Computed values

formula  space group  case  theory  remark  result  observed
hexagonal CdTe  P6$_{3}$/mmc  -  PET-OMat-S (machine-learned potential)  -  volume 34.7 Å³/atom  CdTe (F-43m): volume 34.01 Å³/atom (diffraction)
monoclinic ordered Ta$_{0.6}$Nb$_{0.4}$C  C2/m  -  GGA-PBEsol  -  volume 11.0 Å³/atom  -
hexagonal NdPt$_{5}$  P6/mmm  +1% uniaxial deformation along [0001]  revPBE  -  density of states within about 0.2 eV of the Fermi level 3.405 states/eV per atom; spin polarisation near the Fermi level 78.91 %; largest spin moment on one atom 3.220 μB  -
SrSnO2  P4mm  -  optB88-vdW  without LO-TO splitting  highest zone-center phonon frequency 353 cm-1  -
monoclinic CuCo$_{2}$BiO$_{4}$  C2/m  at a pressure of 5 GPa  DFT-LDA  doubtful  density of states within about 0.2 eV of the Fermi level 0.334 states/eV per atom  -
Ge$_{4}$S$_{4}$Te$_{3}$Se  -  two-dimensional (2D) nanosheet  GGA-PBEsol  -  density of states within about 0.2 eV of the Fermi level 0.471 states/eV per atom  -
trigonal AuBSe$_{2}$  P3m1  (0001) in-plane biaxial strain of -1.5%  WC  -  calculated band gap 0.00 eV  -
orthorhombic CdZn$_{3}$Sn$_{2}$O$_{8}$  Imm2  -  MACE-MPA-0 (machine-learned potential)  without LO-TO splitting  highest zone-center phonon frequency 641 cm-1  -
orthorhombic SnFeGe  Ima2  spins antiparallel between neighbouring (110) planes  GGA-PBE  -  density of states within about 0.4 eV of the Fermi level 0.832 states/eV per atom; largest spin moment on one atom 1.563 μB; energy relative to the ferromagnetic start 125.9 meV per Fe atom  -
triclinic KMoS$_{2}$  P$\bar{1}$  -  SevenNet-l3i5 (machine-learned potential)  doubtful  volume 19.9 Å³/atom  -
GaS  -  sheet, +1.2% biaxial strain in its plane  GGA-PBE  -  mean distance to the nearest neighbour 2.387 Å; height between the outermost atoms 4.609 Å; shortest distance from Ga to its first shell of neighbours 2.387 Å; longest distance from Ga to its first shell of neighbours 2.473 Å  -
cubic perovskite CdCsF3  Pm-3m  -  GGA-PBE  -  volume 19.0 Å³/atom  -
Ge4SSe3  Pm  at 3 GPa  DFT-LDA  -  calculated smallest direct gap 0.774 eV  -
orthorhombic SiO$_{2}$  Pna2$_{1}$  ε = +3% along [001], all other strain components zero  GGA-PBE  -  mean electron effective mass 0.56 m_e  SiO2 (amorphous): electron mass 0.5 m_e (film, tunnelling effective mass, thermally grown thin oxide, Fowler-Nordheim tunnelling)
trigonal MgZn$_{2}$O$_{3}$  P3m1  P3m1 atomic arrangement with 17% mixed pairs  GGA-PBE  -  density 4.571 g/cm³; mean distance to the nearest neighbour 1.997 Å; lattice constant a 3.291 Å; lattice constant c 15.73 Å  -
orthorhombic HfWO$_{4}$  Cmmm  (001) in-plane biaxial strain of -0.5%  BLYP  -  density of states within about 0.2 eV of the Fermi level 0.829 states/eV per atom; energy relative to the unstrained cell 0.695 meV/atom; mean in-plane stress, positive in tension -1.537 GPa  -
tetragonal Sr$_{2}$ZrSnO$_{6}$  I4/m  -1.6% uniaxial deformation along [001]  rigid-ion Morse (force field)  -  energy relative to the unstrained cell 3.359 meV/atom; uniaxial stress, positive in tension -5.051 GPa  -
HgLiO4P  Pnma  -  GGA-PBEsol  -  volume 12.1 Å³/atom  HgLiO4P (P-421m): volume 12.14 Å³/atom (293 K, diffraction)
orthorhombic V$_{3}$Mn$_{3}$Sn$_{2}$  Amm2  (001) in-plane biaxial strain of +0.8%  GGA-PBEsol  -  lattice constant a 4.389 Å; lattice constant b 5.573 Å; lattice constant c 9.340 Å; density 8.069 g/cm³; mean distance to the nearest neighbour 2.415 Å; shortest distance from Mn to its first shell of neighbours 2.302 Å  -
monoclinic PtPdTeSe$_{3}$  Pc  biaxially strained by +3% in the (001) plane, cell otherwise fixed  DFT-LDA  -  calculated band gap 0.00 eV  -
hexagonal Pd$_{3}$La$_{3}$TlGa$_{2}$  P$\bar{6}$  -  PET-OMAD-S (machine-learned potential)  -  formation energy -0.68 eV/atom  -
kagome LuMn6Sn6  P6/mmm  spins ferromagnetic  GGA-PBEsol  doubtful: it includes the strain energy of another functional's geometry  formation energy -0.12 eV/atom  -
Si6C5Ge  Pmm2  -  GGA-PBEsol  -  volume 11.6 Å³/atom  -
ScLaBiFeO6  R3  +2.4% biaxial strain in the (0001) plane, other dimensions held  GGA-PBEsol  -  net magnetic moment 0.50 μB/atom  -